First-principles data

At the DFT-HSE06 level, monoclinic CmS2 [P21/m] (+1.6% [001] uniaxial strain, lateral dimensions fixed) shows a largest atomic spin magnetic moment of 6.774 Bohr magnetons. At the mBEEF level, monoclinic Na2OsRuF12 [C2] shows a largest atomic spin magnetic moment of 2.272 Bohr magnetons. In the lab, MgV2O4 (I41/amd) at ambient pressure shows an ordered moment of 0.7 μB (for V, neutron diffraction). According to DFT-HSE06, tetragonal MgV2O4 [I41/amd] (under 10 GPa pressure) (remark: doubtful: differences from other cells or methods may come from unequal k-meshes, smearings or other settings) has a largest atomic spin magnetic moment of 1.456 Bohr magnetons. According to optB88-vdW, trigonal TlNiScF6 [P312] has a largest atomic spin magnetic moment of 1.679 Bohr magnetons. According to DFT (LDA), tetragonal K2MnBr4 [I4/mmm] (lattice fixed to that of Rb2MnBr4) has a largest atomic spin magnetic moment of 4.290 Bohr magnetons. According to sX-LDA, cubic vanadium disulfide [Pa-3] (parallel spins) has a largest atomic spin magnetic moment of 2.679 Bohr magnetons. At the r2SCAN+rVV10 level, monoclinic MnPdSeS3 [Cm] shows a largest atomic spin magnetic moment of 3.110 Bohr magnetons. As measured, unstrained MnTe (NiAs type, P63/mmc) has an ordered moment of 5 μB (for Mn). According to LAK, wurtzite manganese telluride (+2% (10-10) biaxial strain) (remark: not the ground state) has a largest atomic spin magnetic moment of 4.456 Bohr magnetons. At the PBEsol+U level, tetragonal U2O2Te [I4/mmm] shows a largest atomic spin magnetic moment of 2.718 Bohr magnetons. At the DFT (LDA) level, VTe [Cmcm] (+2.4% uniaxial strain along [100], other dimensions held) shows a largest atomic spin magnetic moment of 2.396 Bohr magnetons. At the DFT-PBEsol level, trigonal Sr3MgFe2O9 [P3m1] shows a largest atomic spin magnetic moment of 2.231 Bohr magnetons. At the SCAN level, tetragonal FePt6Au [P4/mmm] shows a largest atomic spin magnetic moment of 3.502 Bohr magnetons. At the r2SCAN+rVV10 level, trigonal sodium hexafluoroiridate(IV) [P-31m] (-0.5% (0001) biaxial strain) shows a largest atomic spin magnetic moment of 0.600 Bohr magnetons. At the HSEsol level, MnHg3Se4 [P-43m] shows a largest atomic spin magnetic moment of 4.430 Bohr magnetons. At the DFT (LDA) level, monoclinic CsCrSb2S7 [C2] (120° spiral magnetic order) shows a largest atomic spin magnetic moment of 2.716 Bohr magnetons and a ΔE relative to the FM-initialised state of 0.457 meV per Cr atom. According to vdW-DF2, monoclinic CaTiCl5 [C2/c] has a largest atomic spin magnetic moment of 0.913 Bohr magnetons.